Simulation summary

crystal & symmetry & case & functional & remark & result & lab value \\
\hline
tetragonal V$_{2}$Hf$_{2}$SiGe & I4mm, No. 107 & - & PET-OMat-S (machine-learned potential) & without LO-TO splitting & highest Γ-point phonon frequency 359 cm-1 & - \\
rhombohedral MnIn$_{3}$Cd$_{2}$S$_{8}$ & R$\bar{3}$m, No. 166 & in the Mg$_{2}$In$_{3}$MnS$_{8}$ lattice & HSE06 & - & theoretical bandgap 0.00 eV & - \\
orthorhombic Al$_{3}$Cu$_{3}$Ni$_{3}$NbTi$_{2}$ & Imm2, No. 44 & under an applied pressure of 15 GPa & r2SCAN & - & cell length a 4.086 Å; unit-cell edge length b 12.26 Å; c-axis length 5.822 Å; density 7.244 g cm⁻³; mean nearest-neighbour (NN) spacing 2.476 Å; distance from titanium to the closest atom in its first coordination shell 2.474 Å & - \\
rhombohedral TlAgO$_{2}$ & R$\bar{3}$m, No. 166 & +3.6% equibiaxial strain in (11$\bar{2}$0), other strain components zero & SCAN+rVV10 & - & average DOS within approximately ±0.2 eV of the Fermi level 0.249 states/eV per atom; ⟨v$_{F}$⟩ 2.139 10⁵ m/s & - \\
monoclinic SeTe & C2/m, No. 12 & biaxially strained by -1% in the (001) plane & HSE06+D3(BJ) & - & theoretical bandgap 0.00 eV & unstrained Se0.5Te0.5 (alloy, P3121): optical gap 0.75 eV (approximate, nominal composition, optical absorption) \\
chalcopyrite AgInSe2 & I-42d & +1% biaxial strain in the (110) plane, other dimensions held & LDA & - & E(ε) − E(0) 2.137 meV atom⁻¹; average in-plane stress (σ$_{xx}$ + σ$_{yy}$)/2 (tensile > 0) 1.222 GPa & - \\
monoclinic GaVAg$_{2}$O$_{4}$ & C2/m, No. 12 & - & PBEsol & - & ΔH$_{f}$ -1.44 eV atom⁻¹ & - \\
Föppl-structure LiO & - & uniaxial strain ∥ [1$\bar{1}$00]: -0.75% & HSE06 & - & theoretical minimum vertical band gap 4.614 eV; median optical excitation energy 12.89 eV; E(ε) − E(0) 0.262 meV atom⁻¹; longitudinal stress in uniaxial tension (+) or compression (−) -1.185 GPa & unstrained LiO (P63/mmc): optical gap 3.0 eV (powder, 295 K, UV/Vis diffuse reflectance) \\
hexagonal Eu & P6$_{3}$/mmc, No. 194 & - & HSE06 & - & average DOS within approximately ±0.2 eV of the Fermi level 1.081 states/eV per atom; spin polarisation near the Fermi level 36.96 %; Hill shear modulus 5.69 GPa; Young's modulus (Voigt–Reuss–Hill average) 14.60 GPa; C11 20.89 GPa; C12 12.75 GPa & Eu (bcc, Im-3m): shear modulus 7.9 GPa (300 K), Young's modulus 18.2 GPa \\
monoclinic BaGe$_{3}$Te$_{4}$ & Pm, No. 6 & - & MACE-MPA-0 (machine-learned potential) & - & cell volume per atom 32.5 Å3/atom & - \\
hexagonal PdCaO$_{3}$ & P6$_{3}$/mmc, No. 194 & under an applied pressure of 4 GPa & PBEsol & - & electron effective mass m* 0.83 m_e & - \\
rhombohedral Ag1 In1 Pd2 Sc4 & R-3m & -0.5% equibiaxial strain in (11-20) & PBEsol & - & average DOS within approximately ±0.2 eV of the Fermi level 0.726 states/eV per atom; E(ε) − E(0) 0.492 meV atom⁻¹; average in-plane stress (σ$_{xx}$ + σ$_{yy}$)/2 (tensile > 0) -0.765 GPa & - \\
hexagonal MgCN$_{2}$ & P6$_{3}$/mmc, No. 194 & - & r2SCAN & - & cell volume per atom 10.8 Å3/atom & - \\
rhombohedral CaSrCsO$_{6}$Cl & R3, No. 146 & - & HSE06 & - & cell volume per atom 15.3 Å3/atom & - \\
hexagonal In$_{3}$CoAu$_{3}$Pd$_{2}$ & P$\bar{6}$2m, No. 189 & under an applied pressure of 5 GPa & PBEsol+SOC & - & net magnetic moment μ 0.16 μB per atom & - \\
Co2AuSn & P4/mmm & +1% biaxial strain in the (100) plane & PBEsol & without LO-TO splitting & highest Γ-point phonon frequency 233 cm-1 & - \\
cubic AgCo$_{2}$S$_{4}$ & Fd$\bar{3}$m, No. 227 & under an applied pressure of 5 GPa & PET-OMAD-S (machine-learned potential) & - & cell volume per atom 15.2 Å3/atom & - \\
orthorhombic PbS & Cmcm, No. 63 & - & mBJ & doubtful & 589 nm extinction coefficient 0.191 & - \\
rhombohedral C$_{4}$Cl$_{3}$CoO$_{4}$Si & R3, No. 146 & under an applied pressure of 1.5 GPa & rVV10 & - & electron effective mass m* 2.99 m_e & - \\
Nb3Ru & Pm-3n & - & r2SCAN+rVV10 & - & cell volume per atom 16.9 Å3/atom & - \\
monoclinic Ag$_{2}$CoLa$_{4}$ & C2/m, No. 12 & - & PBEsol & - & Debye characteristic temperature from elastic data 147.8 K & - \\
tetragonal Ta$_{2}$FeO$_{6}$ & P4$_{2}$/mnm, No. 136 & - & PBEsol+U & - & maximum spin magnetic moment on a single atom 3.665 μB & ordered moment 4.08 μB (for Fe) \\
La4AsS7 & P-4m2 & - & HISS & - & cell volume per atom 22.7 Å3/atom & - \\
monoclinic CrAg$_{3}$H$_{6}$ & C2/m, No. 12 & - & LDA & - & net magnetic moment μ 0.30 μB per atom & - \\